Computed values

ZrF4 in I41/amd; DD-RSH-CAM; computed maximum bandgap in the neighbourhood of the Fermi energy 11.77 eV; computed energy gap between occupied and unoccupied states 11.77 eV
zinc-blende InSb in F-43m; B3LYP (remark: doubtful); computed maximum bandgap in the neighbourhood of the Fermi energy 0.731 eV; vs expt.: band gap 0.24 eV (zinc blende)
CrISe in P2$_{1}$/m, no. 11, Sb substitutional on Se, 1 in 8; r2SCAN+rVV10 (remark: doubtful); computed maximum bandgap in the neighbourhood of the Fermi energy 0.373 eV; computed energy gap between occupied and unoccupied states 0.294 eV
B$_{3}$Ca$_{4}$LaO$_{10}$ in Cm, no. 8, S substitutional on O (site 2 of 6), 1 in 20; r2SCAN; computed maximum bandgap in the neighbourhood of the Fermi energy 4.608 eV; computed energy gap between occupied and unoccupied states 4.608 eV
InO$_{4}$V-V; RS-DDH; computed maximum bandgap in the neighbourhood of the Fermi energy 3.238 eV; computed energy gap between occupied and unoccupied states 3.238 eV
2H-MoSe$_{2}$; r2SCANh; computed maximum bandgap in the neighbourhood of the Fermi energy 1.423 eV; computed energy gap between occupied and unoccupied states 1.423 eV; vs expt.: band gap 1.14 eV (2H, single crystal, 300 K, photoluminescence)
VMoNbS6, sheet; HSE06; computed maximum bandgap in the neighbourhood of the Fermi energy 1.224 eV; computed energy gap between occupied and unoccupied states 0.413 eV
In3Ga5Se8 in P3m1, neutral Ga vacancy (site 3 of 5), 64-atom cell; HSE06+D3(BJ) (remark: doubtful: the moment doesn't fit the electron count, so bands are partly filled on this k-mesh); computed maximum bandgap in the neighbourhood of the Fermi energy 0.867 eV; computed energy gap between occupied and unoccupied states 0.000 eV; net μ$_{spin}$ per cell 0.690 Bohr magnetons; largest atomic spin magnetic moment 0.058 Bohr magnetons
ordered W$_{0.5}$Mo$_{0.5}$S$_{1.5}$Se$_{0.5}$, 2D sheet; r2SCAN; computed maximum bandgap in the neighbourhood of the Fermi energy 1.748 eV; computed energy gap between occupied and unoccupied states 1.748 eV
calcium magnesium oxide (Ca$_{2}$MgO$_{3}$) in Immm, no. 71, S substitutional on O (site 2 of 2), 1 in 15; HSE06; computed maximum bandgap in the neighbourhood of the Fermi energy 5.213 eV; computed energy gap between occupied and unoccupied states 5.213 eV
Bi$_{2}$O$_{2}$Se in I4/mmm, no. 139; HSE06; computed maximum bandgap in the neighbourhood of the Fermi energy 1.131 eV; computed energy gap between occupied and unoccupied states 1.131 eV
rubidium calcium fluoride (RbCaF$_{3}$) in P4/mbm, no. 127, Cs substitutional on Rb, 1 in 6; WC; computed maximum bandgap in the neighbourhood of the Fermi energy 6.652 eV; computed energy gap between occupied and unoccupied states 6.652 eV; vs expt.: undoped RbCaF3 (Pm-3m): band gap 10.9 eV
manganese oxide (MnO$_{2}$) in Fd$\bar{3}$m, no. 227, neutral vacancy on the O sublattice, 24-atom cell; LDA (remark: not the ground state); computed maximum bandgap in the neighbourhood of the Fermi energy 0.274 eV; computed energy gap between occupied and unoccupied states 0.000 eV; vs expt.: undoped MnO2 (P42/mnm): band gap 0.26 eV (powder)
I in C2, no. 5, neutral I vacancy (site 1 of 4), 24-atom cell; HSE06+D3(BJ); computed maximum bandgap in the neighbourhood of the Fermi energy 0.713 eV; computed energy gap between occupied and unoccupied states 0.247 eV; net μ$_{spin}$ per cell 1 Bohr magnetons; largest atomic spin magnetic moment 0.150 Bohr magnetons; vs expt.: undoped I (Cmce): band gap 1.25 eV
KTlO2 in R-3m, In substituting for Tl, 1 in 13; HSE06; computed maximum bandgap in the neighbourhood of the Fermi energy 2.154 eV; computed energy gap between occupied and unoccupied states 2.154 eV
Cs2TaSBr5 in I4mm; BLYP; computed maximum bandgap in the neighbourhood of the Fermi energy 1.676 eV; computed energy gap between occupied and unoccupied states 1.676 eV
sodium oxide (NaO) in P6$_{3}$/mmc, no. 194, S substitutional on O, 1 in 16; HSE06; computed maximum bandgap in the neighbourhood of the Fermi energy 3.416 eV; computed energy gap between occupied and unoccupied states 3.416 eV
Cl$_{2}$H$_{12}$Sr$_{7}$ in P$\bar{6}$, no. 174, K substitutional on Sr (3-fold site), 1 in 14; mBJ; computed maximum bandgap in the neighbourhood of the Fermi energy 5.367 eV; computed energy gap between occupied and unoccupied states 0.000 eV
indium gallium sulfide (InGa$_{5}$S$_{6}$) in P3m1, no. 156; rVV10; computed maximum bandgap in the neighbourhood of the Fermi energy 0.773 eV; computed energy gap between occupied and unoccupied states 0.773 eV
Mg2CdZnO4 in P-4m2, Ag substituting for Zn, 1 in 8; HSE06 (remark: doubtful); computed maximum bandgap in the neighbourhood of the Fermi energy 1.404 eV
ullmannite-type BiIrSe, Te substitutional on Bi, 1 in 8; PBEsol; computed maximum bandgap in the neighbourhood of the Fermi energy 0.446 eV; computed energy gap between occupied and unoccupied states 0.000 eV
kesterite Cu$_{2}$GeS$_{4}$Zn in I$\bar{4}$, no. 82, Cr substitutional on Ge, 1 in 4; PBEsol; computed maximum bandgap in the neighbourhood of the Fermi energy 0.417 eV; computed energy gap between occupied and unoccupied states 0.417 eV; vs expt.: undoped Cu2GeS4Zn (kesterite, I-4): band gap 1.85 eV (direct)
Al$_{7}$P$_{4}$Sb$_{3}$ in R3, no. 146, neutral P-on-Sb antisite, 42-atom cell; MS-B86bl; computed maximum bandgap in the neighbourhood of the Fermi energy 1.531 eV; computed energy gap between occupied and unoccupied states 1.531 eV
ordered Cd$_{0.125}$Zn$_{0.875}$Se$_{0.125}$Te$_{0.875}$ in P1, no. 1, neutral Se interstitial, 32-atom cell; HLE17; computed maximum bandgap in the neighbourhood of the Fermi energy 1.139 eV; computed energy gap between occupied and unoccupied states 1.139 eV